First-principles data

Compound, Space group, System, Functional, ΔHf [eV/atom], measured
Co3GeSi2, P21, -, r²SCAN, -0.31, -
potassium aluminum tungstate, R-3m, -, r²SCAN, -2.48, -
CoAl, P213, no spin, r²SCAN, -0.32, CoAl (Pm-3m): formation enthalpy = -0.572 eV/atom (298 K)
Hf12Ta5WSi12, P4/m, no spin, r²SCAN, -0.82, -
ordered ScTe0.5S0.5, R3m, -, r²SCAN+rVV10, -1.75, -
NaGaSiO4, R3, -, r²SCAN, -2.51, -
HfTiGe2SbTe, P4/nmm, -, r²SCAN+rVV10, -0.60, -
Sr3CrN3, P63/m, -, r²SCAN, -0.98, -
AlGeTe, P-3m1, -, r²SCAN+D4, -0.33, -
Cu3Zr8N8S6, R-3m, -, r²SCAN, -1.60, -
Na2Ba4Ca3MgB6N12, C2/m, -, r²SCAN, -1.18, -
LaNi2Zn3, P6/mmm, -, r²SCAN, -0.35, -
Mg3Cu4CdP4, Pm, -, HSEsol, -0.42, -
BiSbO3(SeO4), R-3, -, r²SCAN+rVV10, -1.17, -
Ti3MnSb2, P4/nmm, -, r²SCAN, -0.45, -
antifluorite potassium selenide, -, -, r²SCAN, -1.30, "formation enthalpy = -394 kJ/mol (298 K, thermochemical tables)"
InGa3N4, I-42m, -, r²SCAN+rVV10, -0.54, -
MgTa10O26, Pc, -, r²SCAN, -3.06, -
Ba3Ta3O10, Cmcm, -, r²SCAN, -3.26, -
ZnGaPS, R3m, -, r²SCAN+rVV10, -0.72, -
LiAl3, P63/mmc, -, GGA-PBEsol, -0.06, -
Ni2ZnSn2, P-3m1, -, r²SCAN, -0.16, -
RbCrO2, R-3m, -, r²SCAN, -2.02, -
BeZnGe2As4, Pc, -, r²SCAN, -0.22, -
Bi2Mg8O11, P21, -, r²SCAN+U, -2.61, -
KNa2Li6Sb3, Immm, -, r²SCAN, -0.67, -
Ti2V10W3Ag5, P4/mmm, -, r²SCAN, -0.02, -
KSi3As2P, Pbam, -, r²SCAN, -0.34, -
gamma-GaSe, R3m, -, HSE06+D3, -0.67, GaSe (P-6m2): formation enthalpy = -0.824 eV/atom (298 K)
PbScS2, R-3m, -, r²SCAN, -1.44, -
Ta7Fe6, R-3m, -, r²SCAN, -0.09, -
Ba3Ca(PF6)8, Fmm2, -, HSE06+D3, -3.05, -